DFT results

| Formula | Space group | Case | Method | Result | expt. |
|---|---|---|---|---|---|
| trigonal BaSi2 | P-3m1 | -1% uniaxial strain along [1-100] | DFT (r2SCAN) | lattice parameter a 4.026 angstrom; length of lattice vector c 5.387 angstrom; mass density 4.219 g/cm³; average nearest-neighbor distance 2.719 angstrom; shortest Si nearest-neighbour distance 2.424 angstrom; longest Si–neighbour distance in the first coordination sphere 2.436 angstrom | BaSi2 (high-pressure form, EuGe2 type, P-3m1): density 4.26 g/cm³; unstrained BaSi2 (P-3m1): a = 4.065, c = 5.347 Å (polycrystal, powder XRD) |
| argon | R-3m | - | rVV10 | bulk modulus 5 GPa | Ar (solid, Fm-3m): bulk modulus 2.7 GPa (temperature above 0 K) |
| Pd2NiSi4 | R-3m | - | HSEsol | DOS near E_F (about ±0.2 eV) 0.267 states/eV per atom | - |
| Co4Ag3 | I4/mmm | on the lattice of Ir4Ag3 | hybrid DFT (HSE06) | DOS near E_F (about ±0.2 eV) 0.248 states/eV per atom; spin polarization ratio near the Fermi energy -6.59 %; maximum local spin moment 2.171 μB | - |
| RaAgSF | P4/nmm | +1.5% uniaxial strain along [001] | HSEsol | theoretical VBM–CBM gap 2.12 eV | - |
| MgNa2SiSe4 | I-42m | - | PET-OMat-S (machine-learned potential) | V/N 28.2 Å³ per atom | - |
| NiLi2CuO4 | P2/m | - | vdW-DF | DOS near E_F (about ±0.2 eV) 0.449 states/eV per atom; spin polarization ratio near the Fermi energy 2.52 %; maximum local spin moment 0.780 μB | - |
| CdH12TeO9 | R3 | - | DFT (r2SCAN) | bulk modulus 34 GPa | - |